Computed values

[DFT (r2SCAN)] PtAu (R-3m, No. 166): lattice parameter along the a axis = 2.831 Å, unit-cell parameter c = 14.12 Å, crystal density = 19.92 g/cc, mean distance to the closest neighbouring atom = 2.831 Å, smallest separation between any gold atom and another atom = 2.831 Å
[DFT-PBE] RuPtGeSi (P4mm, No. 99): lattice parameter along the a axis = 2.963 Å, unit-cell parameter c = 6.645 Å, crystal density = 11.30 g/cc, mean distance to the closest neighbouring atom = 2.572 Å
[DFT-PBE] Pr2Mn9Co3P7 (Pm, No. 6): lattice parameter along the a axis = 9.259 Å, unit-cell edge length b = 3.678 Å, unit-cell parameter c = 9.266 Å, β (conventional cell) = 119.9 deg
[r2SCAN+rVV10] SnGeSSe (Pm, No. 6): lattice parameter along the a axis = 4.511 Å, unit-cell edge length b = 3.876 Å, unit-cell parameter c = 11.13 Å, crystal density = 5.162 g/cc, mean distance to the closest neighbouring atom = 2.551 Å, β (conventional cell) = 90.17 deg
[DFT-PBE] CaF2 (P42/mnm): lattice parameter along the a axis = 5.236 Å, unit-cell parameter c = 3.584 Å, crystal density = 2.639 g/cc, mean distance to the closest neighbouring atom = 2.274 Å, minimum distance from Ca to its nearest neighbors = 2.274 Å, distance from calcium to the furthest atom in its first coordination sphere = 2.291 Å [expt.: CaF2 (fluorite, Fm-3m): density 3.1 g/cm³]
[DFT (r2SCAN)] Ti2Ru4PtAl3 (R3m, No. 160), +3% uniaxial strain along [0001]: lattice parameter along the a axis = 4.249 Å, unit-cell parameter c = 26.99 Å, crystal density = 9.164 g/cc, mean distance to the closest neighbouring atom = 2.591 Å, minimum distance from Ru to its nearest neighbors = 2.576 Å, distance from ruthenium to the furthest atom in its first coordination sphere = 3.061 Å
[DFT-PBE] Ge2SiN4 (P2_1/m, No. 11), -2.4% biaxial strain in the (010) plane: lattice parameter along the a axis = 7.778 Å, unit-cell edge length b = 3.095 Å, unit-cell parameter c = 7.807 Å, crystal density = 4.659 g/cc, mean distance to the closest neighbouring atom = 1.775 Å, minimum distance from Ge to its nearest neighbors = 1.828 Å
[DFT-PBEsol] EuYN2 (P-6m2, No. 187), at 5 GPa: lattice parameter along the a axis = 3.974 Å, unit-cell parameter c = 4.880 Å, crystal density = 6.689 g/cc, mean distance to the closest neighbouring atom = 2.295 Å, average of the 5 shortest interatomic distances from the Eu site = 2.353 Å
[DFT-PBEsol] RuCuAg (I4mm, No. 107), +0.5% biaxial strain in the (110) plane: lattice parameter along the a axis = 2.619 Å, unit-cell parameter c = 12.11 Å, crystal density = 10.89 g/cc, mean distance to the closest neighbouring atom = 2.611 Å, minimum distance from Ag to its nearest neighbors = 2.619 Å, distance from silver to the furthest atom in its first coordination sphere = 2.874 Å
[DFT-PBEsol] LiNbO3-type LiTaO3: lattice parameter along the a axis = 5.144 Å, unit-cell parameter c = 13.78 Å, crystal density = 7.442 g/cc, mean distance to the closest neighbouring atom = 1.945 Å, minimum distance from Li to its nearest neighbors = 2.038 Å, distance from lithium to the furthest atom in its first coordination sphere = 2.285 Å [expt.: a = 5.15, c = 13.756 Å (298 K, powder XRD), density 7.45 g/cm³ (trigonal, single crystal, 298 K)]
[PBE+D3(BJ)] rhombohedral Bi2Se3, -2% biaxial strain in the (0001) plane: lattice parameter along the a axis = 4.062 Å, unit-cell parameter c = 29.04 Å, crystal density = 7.861 g/cc, mean distance to the closest neighbouring atom = 2.889 Å, minimum distance from Bi to its nearest neighbors = 2.848 Å, distance from bismuth to the furthest atom in its first coordination sphere = 3.053 Å [expt.: unstrained Bi2Se3 (R-3m): density 7500 kg/m³, or 7.5 g/cm³; unstrained Bi2Se3 (rhombohedral quintuple-layer structure, hexagonal cell, R-3m): a = 4.142, c = 28.64 Å (powder X-ray diffraction)]
[PBE+D3(BJ)] FeNbAs2Cl2 (P-6m2, No. 187), no spin: lattice parameter along the a axis = 3.081 Å, unit-cell parameter c = 13.09 Å, crystal density = 5.700 g/cc, mean distance to the closest neighbouring atom = 2.464 Å